Simulation summary

DFT-HSE06 run on CoAgCu(100) slab [C2/m], 11.9 Å thick layer (remark: doubtful: the cells may be in different spin or electronic states, so their differences needn't come from the stated change) finished: largest on-site spin moment = 2.042 Bohr magnetons
DFT (LDA) run on RhPt2Ga2(10-11) slab [P-3m1], 8.8 Å thick layer finished: DOS near EF (about ±0.2 eV) = 0.506 states/eV per atom
DFT (LDA) run on Mo3VSeTe7 [P3m1], As substituting for Te (site 6 of 7), 1 in 21 (remark: doubtful: the moment doesn't fit the electron count, so bands are partly filled on this k-mesh) finished: total magnetization of the cell = 2.828 Bohr magnetons, largest on-site spin moment = 0.959 Bohr magnetons
BEEF-vdW run on Rb3NiO2 [P4_2/mnm], cobalt at the nickel position (CoNi), 1/4 substitution (remark: doubtful: it includes the strain energy of another functional's geometry) finished: substitution energy E_sub = -0.19 eV
r2SCAN+SOC run on Y2Cu3Si [Fmmm], neutral silicon-site vacancy (VSi), 36-atom simulation cell, with respect to the elemental phases (remark: doubtful: it includes the strain energy of another functional's geometry) finished: ΔEf = 2.39 eV
DFT-PBEsol run on In5NAs4 [Imm2] (remark: doubtful: it relaxed to a cell whose proportions differ from the given one's by over 8%) finished: DOS near EF (about ±0.4 eV) = 0.059 states/eV per atom
r2SCAN+SOC run on W2Si [Fddd], Al substituting for Si, 1 in 12 finished: DOS near EF (about ±0.4 eV) = 0.472 states/eV per atom
r2SCAN+rVV10 run on WMoSe4 [R3m], neutral selenium-site vacancy (VSe) (site 1 of 4), 24-atom simulation cell, with respect to the elemental phases finished: ΔEf = 3.32 eV
r2SCAN+rVV10 run on Hf2ZrNi4Sb4 [I-42m], neutral antimony-on-hafnium antisite (SbHf), 33-atom simulation cell, with respect to the elemental phases (remark: doubtful: it includes the strain energy of another functional's geometry) finished: ΔEf = 3.33 eV
HISS run on Ti6C2N(100) slab [P4_2/mnm], 7.4 Å thick layer finished: workfunction = 3.01 eV
r2SCAN+D3(BJ) run on Hf4PtS10 [C2/m], 2D slab, 2 ML finished: mh* (harmonic average over directions) = 0.480 m_e
DFT-PBEsol run on Ti4C3Bi [R-3m] finished: ΔEf = -0.76 eV/atom
DFT-PBEsol run on Sc4FeGa, film with its surfaces parallel to the (010) planes, approximately 12 Å thick, indexed in the ordered unit cell, with Hf on the outermost Sc sites finished: average nearest-neighbour interatomic distance = 2.599 Å, geometric thickness (center to center of the outermost atoms) = 9.461 Å, nearest-neighbour distance from a substitution site to the rest of the slab = 2.390 Å
DFT-HSE06 run on Bi2Sb2S3Te3, cadmium at the bismuth position (CdBi) in a sheet, 1/4 substitution (remark: doubtful: it includes the strain energy of another functional's geometry) finished: substitution energy E_sub = -0.19 eV
DFT-PBEsol run on Co2Ni3Al2(100) slab [C2/m], 7.5 Å thick layer finished: average nearest-neighbour interatomic distance = 2.363 Å, film thickness measured between the outermost atomic centers = 6.609 Å, minimum nearest-neighbour distance = 2.268 Å
DFT-PBEsol run on Mn2IrSi [F-43m] finished: bulk modulus = 263 GPa
DFT-r2SCAN run on CsCl-type PdIn, ruthenium at the indium position (RuIn), 1/16 substitution finished: substitution energy E_sub = 2.15 eV
MS-B86bl run on CoCu2Al8(001) slab [C2/m], 14.9 Å thick layer finished: DOS near EF (about ±0.2 eV) = 0.339 states/eV per atom
PBEsol+DMFT run on RbTlLiMnH6 [P3m1] finished: max. long-lived d moment (PM state) = 2.232 Bohr magnetons, largest instantaneous d-shell magnetic moment = 2.530 Bohr magnetons
DFT-PBEsol run on Pt2Ag3, film with its surfaces parallel to the (110) planes, t_film ≈ 9 Å, surface ∥ parent {210}_cubic, outermost Ag → Li finished: computed band gap Eg = 0.00 eV
HISS run on PdNi3Ga3Al [R3], neutral gallium-on-palladium antisite (GaPd), supercell of 32 atoms finished: DOS near EF (about ±0.4 eV) = 0.145 states/eV per atom
r2SCAN+D3(BJ) run on ZnTe [R-3m], sheet, 2 layers finished: electron effective mass m* = 0.11 m_e
HSE12s run on ScPdAu4 [C2/m], (010) surface, 17.3 Å film finished: computed band gap Eg = 0.00 eV
BLYP run on RhCo(110) slab [I4_1/amd], 10.2 Å thick layer finished: magnetic moment = 1.03 μB/atom
DFT (LDA) run on Mn2Ge(001) slab [I4/mmm], 18.4 Å thick layer finished: DOS near EF (about ±0.2 eV) = 1.059 states/eV per atom, spin polarization P close to the Fermi level = 12.28 %, largest on-site spin moment = 2.221 Bohr magnetons
DFT-r2SCAN run on TaNbGe4(110) slab [C2/m], 9.4 Å thick layer finished: workfunction = 4.80 eV
DFT-HSE06 run on EuLaI4 [C2/c], Ti substituting for Eu, 1 in 4 (remark: doubtful: it includes the strain energy of another functional's geometry) finished: substitution energy E_sub = 3.10 eV
DFT-PBEsol run on MoRu2Co(11-20) slab [P-6m2], 5.4 Å thick layer finished: magnetic moment = 0.45 μB/atom
DFT-PBEsol run on Mg2Ga [P-62m] finished: average volume per atom = 19.9 Å^3/atom; vs lab value: Mg2Ga (P-62c): volume = 20.15 Å³/atom (diffraction)
OFR2 run on CaMg2Au2 [P4/mmm] finished: DOS near EF (about ±0.4 eV) = 0.454 states/eV per atom
DFT-r2SCAN run on HgIn2PbCl4 [C2/m], cadmium at the indium position (CdIn), 1/6 substitution finished: computed largest Eg near the Fermi energy = 0.860 eV, computed energy gap between occupied and unoccupied states = 0.000 eV
r2SCAN+SOC run on Ca2Rh3Al [R-3m], neutral aluminum-site vacancy (VAl), 24-atom simulation cell, with respect to the elemental phases finished: ΔEf = 3.20 eV